With SevenNet-l3i5 (machine-learned potential), we obtain for trigonal GeSi$_{5}$C$_{5}$Sn (P3m1) a bulk modulus of 163 GPa.
Calculations on tetragonal PVO$_{4}$ (I4$_{1}$/a) with PBE+U (remark: doubtful) yield a mean electron mass of 3.57 m_e.
Calculations on orthorhombic CdNa$_{2}$Se$_{2}$ (Ibam) (at the lattice parameters of Na$_{2}$ZnSe$_{2}$) with PBEsol yield a mean distance to the nearest neighbour of 2.689 Å and a mean distance from the Cd site to its 4 nearest neighbours of 2.628 Å.
Calculations on monoclinic ZrHfS$_{2}$Se$_{2}$ (Pm) (+0.8% axial strain in the [010] direction) with HSE06@PBE yield a calculated smallest direct gap of 1.467 eV.
Calculations on cubic ScNi (Pm$\bar{3}$m) ((001) biaxial strain, ε = +3%) with MACE-MPA-0 (machine-learned potential) yield a volume of 16.6 Å³/atom. Experiment gives unstrained ScNi (Pm-3m) a volume of 15.94 Å³/atom (diffraction).
With PBE+D3, we obtain for rock-salt NaCl (Fm-3m) a volume of 22.5 Å³/atom. As measured, NaCl (Fm-3m) has a volume of 22.43 Å³/atom (diffraction).
With rSCAN, we obtain for AlVO4 (Cmmm) a hole mass (harmonic mean over directions) of 1.678 m_e.
With PBEsol, we obtain for Hg2WO4 (I4/mmm) (remark: doubtful: it includes the strain energy of another functional's geometry) an energy of formation of -1.10 eV/atom. As measured, Hg2WO4 (phase not stated) has a formation enthalpy of -958 kJ/mol (298 K).
With PBEsol, we obtain for trigonal S (P3$_{1}$21) (remark: doubtful) a lowest optical phonon at the zone centre (negative if imaginary) of 109.4 cm⁻¹.
With PET-OMat-S (machine-learned potential), we obtain for B2 SiRu ((001) biaxial strain, ε = +1.6%) an energy relative to the unstrained cell of 10.79 meV/atom and a mean in-plane stress, positive in tension of 8.373 GPa.
With PBEsol, we obtain for Eu2MgO3 (Immm) (-0.8% biaxial strain in the (010) plane) a longest distance from Eu to its first shell of neighbours of 2.525 Å and a strain normal to the (010) plane of 0.415 %.
Calculations on monoclinic Si$_{2}$CGe (Cm) ((010) biaxial strain, ε = -2%) with rSCAN (remark: doubtful: the k-mesh, or the interpolation on it, may be too coarse) yield a density of states within about 0.2 eV of the Fermi level of 0.151 states/eV per atom.
Calculations on B2 AlSc (Pm$\bar{3}$m) with PBEsol yield a lattice constant a of 3.342 Å, a density of 3.201 g/cm³, a mean distance to the nearest neighbour of 2.894 Å, a shortest distance from Al to its first shell of neighbours of 2.894 Å and a longest distance from Al to its first shell of neighbours of 2.894 Å. In experiments on AlSc (Pm-3m), a = 3.45 Å (CsCl type, 298 K).
With PBEsol, we obtain for tetragonal Ni$_{2}$Pt$_{2}$Co$_{2}$RuMn (P4/mmm) a density of states within about 0.4 eV of the Fermi level of 1.153 states/eV per atom, a spin polarisation near the Fermi level of -7.59 % and a largest spin moment on one atom of 3.387 μB.
With GW (G0W0@PBE), we obtain for HgBr (I4/mmm) a calculated band gap of 3.03 eV.
Calculations on trigonal GeSSe (P3m1) with PBE+D3(BJ) yield an elastic constant C33 of 33.84 GPa and an elastic constant C44 of 11.22 GPa.
Calculations on hexagonal WS$_{2}$ (P6$_{3}$/mmc) ((0001) biaxial strain, ε = -2%) with LDA yield a volume of 16.6 Å³/atom. When unstrained WS2 (P63/mmc) is measured, the volume is 17.68 Å³/atom (diffraction).
Calculations on monoclinic W$_{2}$ZnCuO$_{8}$ (P2) with PBEsol yield an energy of formation of -1.78 eV/atom.
With SevenNet-0 (machine-learned potential), we obtain for monoclinic Al$_{2}$ScYN$_{4}$ (Cm) a lowest optical phonon at the zone centre (negative if imaginary) of -128.2 cm⁻¹.
With revPBE, we obtain for SnGe7Pb4 (Cm) (remark: doubtful: it includes the strain energy of another functional's geometry) an energy of formation of 0.24 eV/atom.
With GW (G0W0@LDA), we obtain for w-BN (P63mc) (+2% uniaxial strain along [0001], other dimensions held) a calculated band gap of 7.01 eV. Experimentally, unstrained BN (hexagonal, P63/mmc) has a band gap of 6.4 eV (approximate).
With PBE0@PBE, we obtain for monoclinic GeSiO$_{4}$ (Cc) ((001) biaxial strain, ε = -0.8%) a calculated band gap of 6.83 eV.
Calculations on cubic IrPtSi (F$\bar{4}$3m) with PBEsol yield a density of states within about 0.2 eV of the Fermi level of 0.292 states/eV per atom and a mean Fermi velocity of 10.59 10⁵ m/s.
Calculations on trigonal Zn$_{3}$HgCd$_{2}$S$_{6}$ (P3m1) with PBE yield an energy of formation of -0.65 eV/atom.